Calculated properties

1T-TiS2, -1% [11-20] uniaxial strain by HSE06+D3(BJ) (remark: doubtful) => calculated minimum direct band gap 0.966 eV
InGa4As5 (space group I-4m2) by HSEsol => calculated minimum direct band gap 0.964 eV [experimental value: Ga0.8In0.2As (alloy, F-43m): band gap 1.13 eV (film, 300 K, direct; epitaxial single crystal on (100) GaAs, n = 1e17-1e18 cm-3, electroreflectance)]
ZnCN2 (space group I-42d, No. 122), at 4 GPa by r2SCAN+D4 => calculated minimum direct band gap 4.218 eV
BaSrSeSO8 (space group P3m1, No. 156), -1% equibiaxial strain in (10-10) by mTASK => calculated minimum direct band gap 6.541 eV
GaBr2I (space group P-1, No. 2), at 6 GPa by DD-r2SCANH => calculated minimum direct band gap 4.244 eV
SrZrO3 (space group Imma, No. 74) by r2SCAN+rVV10 => calculated minimum direct band gap 4.270 eV
KGeAs (space group P3m1, No. 156) by WC => calculated minimum direct band gap 0.437 eV
Mg3SSe2 (space group Immm, No. 71), -1% equibiaxial strain in (001) by DD-RSH-CAM => calculated minimum direct band gap 3.111 eV
Ba2ZrSnO6 (space group P4/mmm) by DD-r2SCANH => calculated minimum direct band gap 5.224 eV [experimental value: BaZr0.5Sn0.5O3 (alloy, Pm-3m): band gap 4.2 eV (UV-vis diffuse reflectance at room temperature)]
Pb2Hg2ZnS5 (space group I-4m2), on the lattice of Cd2Hg2ZnS5 by SCAN+rVV10 => calculated minimum direct band gap 1.209 eV
K2Al2P2S (space group C2/m, No. 12) by HSE06 => calculated minimum direct band gap 3.064 eV
YTeH (space group P-6m2, No. 187), uniaxial [0001] strain of -3.6%, laterally clamped by DD-RSH-CAM => calculated minimum direct band gap 2.053 eV
InGaAsSb (space group Pmm2, No. 25), -4.5% [100] uniaxial strain by CAM-B3LYP (remark: doubtful: the step to a band edge, which was taken from another method's bands, may not hold here) => calculated minimum direct band gap 2.538 eV
RbKPdC2 (space group P3m1, No. 156) by TPSS => calculated minimum direct band gap 1.611 eV
cubic perovskite SrSiO3 by AM05 => calculated minimum direct band gap 3.550 eV
Pb2CdS2Se (space group P-3m1, No. 164), at 1 GPa by HSE06 => calculated minimum direct band gap 1.275 eV
Sc2YAl2N5 (space group R3m, No. 160), +1.5% equibiaxial strain in (0001) by HISS => calculated minimum direct band gap 2.934 eV, total energy per atom referenced to zero strain 8.010 meV per atom, average in-plane stress (tensile positive) 7.875 GPa
MgSnAsP (space group I212121, No. 24), fixed MgGeAsP cell by HSE06 => calculated minimum direct band gap 1.702 eV
LiCd2GaS4 (space group I-42m, No. 121), +1.5% equibiaxial strain in (001) by HSE03 => calculated minimum direct band gap 2.860 eV, total energy per atom referenced to zero strain 1.515 meV per atom, average in-plane stress (tensile positive) 0.700 GPa
FrKI2 (space group R-3m, No. 166), +3% (0001) biaxial strain, out-of-plane dimension fixed by DD-r2SCANH => calculated minimum direct band gap 6.096 eV
ordered ZnS0.5Se0.5 (space group R3m, No. 160) by PBEsol+U => calculated minimum direct band gap 1.783 eV
ordered Hf0.5Ti0.5O2 (space group C2/m, No. 12) by HISS => calculated minimum direct band gap 5.370 eV
β-HgS, +1% [001] uniaxial strain by HSEsol => calculated minimum direct band gap 0.320 eV, total energy per atom referenced to zero strain 0.381 meV per atom, stress along the uniaxial loading direction (positive for tension) 0.431 GPa [experimental value: HgS (F-43m): optical gap 0.54 eV (film, absorption edge from transmission and reflection)]
3R-WS2 (space group R3m, No. 160), [1-100]–[11-20] shear strain: +4.5% by mTASK => calculated minimum direct band gap 2.041 eV [experimental value: unstrained WS2 (3R, R3m): smallest direct gap 2.06 eV (77 K, A exciton transition energy, exciton binding not added)]
CuI (space group Cmme, No. 67) by HSE06+D3(BJ) => calculated minimum direct band gap 2.929 eV [experimental value: CuI (zincblende, F-43m): band gap 3.1 eV]
chalcopyrite-type CuPN2, +0.8% [001] uniaxial strain by DSH => calculated minimum direct band gap 4.533 eV
Ta2O5 (space group Pmmn) by HSE03 => calculated minimum direct band gap 4.284 eV [experimental value: Ta2O5 (Amm2): band gap 4.0 eV (powder, diffuse reflectance)]
Cs2MgH4 (space group I4/mmm, No. 139), +0.8% [100] uniaxial strain by GLLB-SC => calculated minimum direct band gap 6.521 eV
Al2BAs3 (space group P3m1, No. 156) by HSE06 => calculated minimum direct band gap 1.213 eV
hexagonal La2O3, -1.5% [1-100] uniaxial strain by r2SCAN+SOC => calculated minimum direct band gap 4.336 eV [experimental value: La2O3 (C-form, Ia-3): optical gap 5.6 eV (film, onset of strong absorption, UV absorption edge)]
monoclinic Cu2SiS3 by SCAN+rVV10 => calculated minimum direct band gap 1.569 eV [experimental value: band gap 2.56 eV (powder)]
RbMgCsF4 (space group I4mm, No. 107), fixed RbMgTlF4 cell by LDA (VWN) => calculated minimum direct band gap 6.508 eV